Calculations on the ordered Mg₀.₅Zn₀.₅O(112̄0) surface (R3̄m, #166) (film 4.5 angstroms in thickness) with DFT (PBE) yield a VBM depth below vacuum of 3.85 eV.
Calculations on the CaSiGe(112̄0) surface (R3m, #160) (film 9.7 angstroms in thickness) with DFT (PBEsol) yield a VBM depth below vacuum of 3.29 eV.
Calculations on an ultrathin sheet of ordered PtS₀.₂₅Se₁.₇₅ (Pm, #6) (1 ML) with DFT-LDA (remark: doubtful) yield a VBM depth below vacuum of 5.97 eV.
With HSE06@PBE, we obtain for a (110) surface slab of InSb (thickness ≈ 9 Å, Bi substituted for the outermost Sb) a VBM depth below vacuum of 4.42 eV.
Calculations on an ultrathin sheet of PbSnO₂ (P2₁/m, #11) (2-layer stack) with DFT (PBE) yield a VBM depth below vacuum of 4.18 eV.
Calculations on the Mg₂Pt₃O₈(0001) surface (R3̄m, #166) (film 9.7 angstroms in thickness) with DFT (PBEsol) yield a VBM depth below vacuum of 7.06 eV.
Calculations on the PNbS₄(100) surface (I4̄, #82) (film 5.6 angstroms in thickness) with HSE06 hybrid DFT (remark: doubtful: the cells may differ in a second way, such as a distortion that only some of them made, so their differences needn't come from the stated change) yield a VBM depth below vacuum of 6.54 eV.
Calculations on the TiBrCl(100) surface (P4/nmm, #129) (film 11.5 angstroms in thickness) with TPSS yield a VBM depth below vacuum of 4.66 eV.
With DFT (PBE), we obtain for the SnPbGe₂(112̄0) surface (R3m, #160) (film 4.5 angstroms in thickness) a VBM depth below vacuum of 4.40 eV.
Calculations on an ultrathin sheet of ZrSe₃ with r2SCAN+rVV10 yield a VBM depth below vacuum of 5.66 eV.
With PBE+D3(BJ), we obtain for an ultrathin sheet of W₃S₅Te (Cm, #8) (1 ML) (remark: doubtful) a VBM depth below vacuum of 5.02 eV.
With PBE0@PBE, we obtain for the (100) surface of GaB2As3 (Imm2) (5.4 Å film) a VBM depth below vacuum of 6.02 eV.
With r2SCAN meta-GGA, we obtain for an ultrathin sheet of InSbSeTe₂ (R3m, #160) (2-layer stack) (remark: doubtful) a VBM depth below vacuum of 4.51 eV.
Calculations on the ordered Cd₀.₅Hg₀.₅S₀.₅Te₀.₅(112̄0) surface (R3m, #160) (film 4.4 angstroms in thickness) with HSE06 hybrid DFT yield a VBM depth below vacuum of 5.92 eV.
With rev-vdW-DF2, we obtain for an ultrathin sheet of beta-GaS (2-layer stack) a VBM depth below vacuum of 6.14 eV. When GaS (P63/mmc) is measured, the ionisation energy is 6.5 eV (ultraviolet photoemission in ultrahigh vacuum).
With rev-vdW-DF2, we obtain for an ultrathin sheet of rhombohedral CrBr₃ (2-layer stack) a VBM depth below vacuum of 6.33 eV.
Calculations on the cinnabar-type HgSe(101̄0) surface (film 13.5 angstroms in thickness) with r2SCAN meta-GGA yield a VBM depth below vacuum of 6.03 eV. In experiments on HgSe (F-43m), the ionisation energy is 5.8 eV (photoelectric threshold).
Calculations on an ultrathin sheet of β-GaSe (2-layer stack) with DFT-LDA yield a VBM depth below vacuum of 5.65 eV. In experiments on GaSe (phase not stated), the ionisation energy is 5.4 eV.
With DFT (PBE), we obtain for the beta-CsCl(001) surface (film 3.4 angstroms in thickness) a VBM depth below vacuum of 5.63 eV. Measurements on CsCl (Pm-3m) find an ionisation energy of 7.71 eV (photoelectric threshold).
Calculations on the Zr₂RuFeSe₂(112̄0) surface (R3m, #160) (film 4.2 angstroms in thickness) with DFT (PBE) (remark: doubtful) yield a VBM depth below vacuum of 3.42 eV.
With PBE0@PBE, we obtain for the (11-20) surface of Cs2O (R-3m) (6.4 Å film) a VBM depth below vacuum of 3.68 eV.
Calculations on the orthorhombic Bi₂Se₃(100) surface (film 5.8 angstroms in thickness) with HSE06@PBE yield a VBM depth below vacuum of 5.87 eV.
Calculations on the InGaNAs(112̄0) surface (R3m, #160) (film 7.1 angstroms in thickness) with DFT-LDA yield a VBM depth below vacuum of 4.75 eV.
Calculations on the CsI₃(001) surface (Pnma, #62) (film 15.1 angstroms in thickness) with HSE06@PBE yield a VBM depth below vacuum of 6.59 eV.